{"compound": "cuprite copper(I) oxide (111)", "system": "7.3 Å thick film", "method": "DFT-PBEsol", "γ_surf [J/m^2]": 0.92}
{"compound": "PdS2", "space_group": "Pbca", "system": "(010) surface, 5.6 Å film", "method": "DFT-PBEsol", "mean NN distance [Å]": 2.157, "film thickness measured between the outermost atomic centers [Å]": 4.249, "min. internuclear distance [Å]": 2.099}
{"compound": "Ge2TeS", "system": "2D sheet", "method": "DFT-PBE", "calculated E_g [eV]": 1.12}
{"compound": "β-silicon nitride", "space_group": "P63/m, hexagonal", "system": "neutral missing nitrogen atom (v_N) (site 2 of 2), supercell of 28 atoms", "method": "PBE+D3", "calculated widest DOS gap near the Fermi level E_F [eV]": 1.287, "calculated energy of the lowest unoccupied state relative to the highest occupied state [eV]": 0.000, "experiment": "undoped Si3N4 (amorphous): band gap = 5.0 eV (approximate value)"}
{"compound": "9R lithium metal (11-20)", "space_group": "R-3m, rhombohedral", "system": "4.6 Å thick film", "method": "DFT (r2SCAN)", "remark": "doubtful: it includes the strain energy of another functional's geometry", "γ_surf [J/m^2]": 0.47}
{"compound": "CaCo2As2 (101)", "space_group": "I4/mmm, tetragonal", "system": "7.5 Å thick film", "method": "DFT-PBE", "E_vac − E_F [eV]": 4.43}
{"compound": "PdSeO3", "space_group": "P21/m", "method": "rev-vdW-DF2", "ΔH_f [eV atom⁻¹]": -0.72}
{"compound": "LiAlF4", "space_group": "P-43m", "method": "DFT-PBEsol", "V/N [Å^3/atom]": 11.9}
{"compound": "monoclinic CoSb2", "space_group": "P21/c", "system": "(001) surface, 5.8 Å film", "method": "DFT (LDA)", "mean density of states in a window of roughly ±0.2 eV centred on E_F [states/eV per atom]": 0.693}
{"compound": "Ga2S2Se", "space_group": "Cc", "method": "PET-MAD-S 1.6 (machine-learned potential)", "ΔH_f [eV atom⁻¹]": -0.79}
{"compound": "α-germanium monosulfide", "system": "2D sheet, 1L", "method": "DFT (r2SCAN)", "remark": "doubtful: it includes the strain energy of another functional's geometry", "ΔH_f [eV atom⁻¹]": -0.22}
{"compound": "HfTiZr2O8", "space_group": "I-42m, tetragonal", "system": "neutral oxygen self-interstitial (O_i), 24-atom supercell, referenced to the pure elements", "method": "SevenNet-l3i5 (machine-learned potential)", "E_f [eV]": 1.97}
{"compound": "LiAg2", "space_group": "P-3m1, trigonal", "system": "gallium substituting for lithium (Ga_Li), 1 out of 9", "method": "PET-OMat-S (machine-learned potential)", "substitution energy E_sub [eV]": -0.13}
{"compound": "Cd2SSe (11-20)", "space_group": "P3m1, trigonal", "system": "4.3 Å thick film", "method": "PBE+D3(BJ)", "calculated E_g^dir [eV]": 2.246}
{"compound": "HfTiTa2Si8", "space_group": "Cm, monoclinic", "method": "revPBE", "remark": "doubtful: it includes the strain energy of another functional's geometry", "ΔH_f [eV atom⁻¹]": -0.38}
{"compound": "SnGeSe4", "system": "2D sheet", "method": "DFT-PBE", "IP [eV]": 5.85}
{"compound": "Co9Cu (010)", "space_group": "Amm2, orthorhombic", "system": "12.5 Å thick film", "method": "DFT (LDA)", "net magnetization [μ_B/atom]": 1.49}
{"compound": "InGa3O6", "space_group": "R3, rhombohedral", "method": "HSE06@PBE", "calculated widest DOS gap near the Fermi level E_F [eV]": 3.762, "calculated energy of the lowest unoccupied state relative to the highest occupied state [eV]": 3.762, "experiment": "(In0.25Ga0.75)2O3 (alloy): band gap = 4.55 eV (film)"}
{"compound": "Ba5Al5Pb", "space_group": "P-6m2, hexagonal", "system": "neutral lead self-interstitial (Pb_i), 33-atom supercell, referenced to the pure elements", "method": "PBE+D3(BJ)", "remark": "doubtful: it includes the strain energy of another functional's geometry", "E_f [eV]": 0.70}
{"compound": "GdScFe4", "space_group": "F-43m, cubic", "system": "neutral missing gadolinium atom (v_Gd), supercell of 24 atoms", "method": "DFT-PBEsol", "remark": "not the ground state", "mean density of states in a window of roughly ±0.4 eV centred on E_F [states/eV per atom]": 1.128, "degree of spin polarisation around E_F [%]": -22.74, "net spin magnetization integrated over the cell [μB]": 44.27, "largest local magnetic moment (spin contribution) [μB]": 6.642}
{"compound": "Ga2Al3P2As3", "space_group": "Cm", "system": "(010) surface, 7.9 Å film", "method": "DFT-PBEsol", "γ_surf [J/m^2]": 0.81}
{"compound": "Al4InGaN6", "space_group": "Cm, monoclinic", "method": "PET-MAD-S 1.6 (machine-learned potential)", "Voigt–Reuss–Hill shear modulus [GPa]": 112.3, "E_Hill [GPa]": 281.3, "frequency of the highest optical mode at Γ in the computed cell [cm-1]": 763.2, "excess enthalpy over a mechanical mixture of P31m Al5GaN6 and P31m In5GaN6 [meV per atom]": 10.79, "polycrystalline Poisson's ratio ν (Hill average)": 0.253, "empirical Vickers hardness estimate [GPa]": 16.95}
{"compound": "NiCu5 (010)", "space_group": "C2/m, monoclinic", "system": "11.3 Å thick film", "method": "DFT-PBEsol", "mean NN distance [Å]": 2.471, "film thickness measured between the outermost atomic centers [Å]": 9.942, "min. internuclear distance [Å]": 2.444}
{"compound": "Nb2O5", "space_group": "P21/m", "system": "sheet, 2 layers", "method": "HSE06@PBE", "IP [eV]": 10.42, "experiment": "Nb2O5 (phase not stated): ionisation energy = 7.79 eV"}
{"compound": "ferroelectric lithium tantalate (11-20)", "space_group": "R3c, rhombohedral", "system": "7.7 Å thick film", "method": "HSE06@PBE", "calculated E_g [eV]": 4.94, "experiment": "bulk LiTaO3 (R3c): band gap = 4.71 eV (UV absorption edge)"}
{"compound": "In3Ga3As5Sb", "space_group": "P3m1, trigonal", "system": "neutral missing gallium atom (v_Ga) (site 2 of 3), supercell of 36 atoms", "method": "PBEsol+D3(BJ)", "remark": "doubtful: the moment doesn't fit the electron count, so bands are partly filled on this k-mesh", "net spin magnetization integrated over the cell [μB]": 0.666, "largest local magnetic moment (spin contribution) [μB]": 0.038}
{"compound": "WRu", "space_group": "P-6m2, hexagonal", "system": "neutral missing ruthenium atom (v_Ru), in the ruthenium-rich limit, using a cell of 36 atoms", "method": "DFT-PBEsol", "E_f [eV]": 3.19}
{"compound": "HfZrNbN3 (010)", "space_group": "Imm2, orthorhombic", "system": "4.5 Å thick film", "method": "DFT-PBEsol", "γ_surf [J/m^2]": 1.61}
{"compound": "PtNiSi2 (010)", "space_group": "Pmc21, orthorhombic", "system": "17.3 Å thick film", "method": "DFT (r2SCAN)", "γ_surf [J/m^2]": 2.19}
{"compound": "WMoSi4 (010)", "space_group": "Cmmm, orthorhombic", "system": "3.9 Å thick film", "method": "DFT-PBEsol", "E_vac − E_F [eV]": 4.48}
{"compound": "PZT 50/50", "space_group": "P4mm, tetragonal", "system": "chlorine substituting for oxygen (Cl_O) (next to 1 Zr), 1 out of 18", "method": "DFT-PBEsol", "lattice parameter a [Å]": 5.614, "c-axis length [Å]": 4.629, "mean distance between the dopant and the closest atom [Å]": 2.526, "change in cell volume per atom [%]": 7.773}
{"compound": "TiGe2O6 (001)", "space_group": "C2, monoclinic", "system": "5.8 Å thick film", "method": "DFT-PBEsol", "IP [eV]": 7.19}